Compound, Symmetry, Case, Method, Remark, Calculated band gap [eV], measured
ScMo2In4, "I4/mmm, #139", -, WC, -, 0.00, -
Sc3CP, "Cmcm, #63", -, HSE03, -, 0.00, -
(010) ScAgTe2O8 surface, "Cmmm, #65", 10.7 Å film, mBEEF, doubtful: the gap is so narrow that the bands may be crossed or inverted, 0.08, -
(110) Sc2PtPd surface, "Fm-3m, #225", 6.9 Å film, r2SCAN+SOC, -, 0.00, -
(100) Ta2Nb surface, "I4/mmm, #139", 6.6 Å film, r²SCAN, -, 0.00, -
NbWS3Se, Pm, "sheet, 1 layer", optB88-vdW, -, 0.00, -
Na7Ag5Sb4O16, P2, -, r²SCAN, -, 1.01, -
(101) MgNb2Ir3 surface, "P4/mmm, #123", 11.3 Å film, HSE, -, 0.00, -
WRh3Al2, "P4/mmm, #123", -, LDA, -, 0.00, -
(0001) Fe3Pt surface, "R-3m, #166", 3.4 Å film, r²SCAN, -, 0.00, -
Y4SiAs2Se, I-4m2, "(100) surface, 14.3 Å film", GGA-PBEsol, -, 0.00, -
(100) EuAu2Ge2 surface, "I4/mmm, #139", 8.8 Å film, HISS, -, 0.00, -
(110) Y5NiAu4 surface, "P4/mmm, #123", 7.5 Å film, GGA-PBEsol, -, 0.00, -
Co5CuAl6, "Cmmm, #65", -, GGA-PBEsol, -, 0.00, -
La2ScZn, "P4mm, #99", -, LDA, -, 0.00, -
BaCa4Zn, "P4/mmm, #123", -, r²SCAN, -, 0.00, -
Fe2P2O7, C2/m, -, LDA+U, -, 0.31, -
(100) Ruddlesden–Popper NaPrTiO4 surface, -, 3.7 Å film, r2SCAN+SOC, -, 0.98, -
Sc6GeTe5, C2/m, -, HISS, -, 0.00, -
Ba2AuCu, "Fm-3m, #225", -, v2-sregTM, -, 0.00, -
PbHfO3 (lead hafnate), "C2/m, #12", "(110)-oriented surface, 11.2 Å film", HSE, -, 3.61, "bulk PbHfO3 (perovskite, Pbam): band gap = 3.4 eV (optical measurement)"
(101) Mo4BSi surface, "P4/mcc, #124", 7.4 Å film, r²SCAN, -, 0.00, -
SnInS2Br, "P2_1/m, #11", -, rev-vdW-DF2, -, 1.22, -
Ba2NiF6, P-3m1, -, LDA+U, -, 4.50, -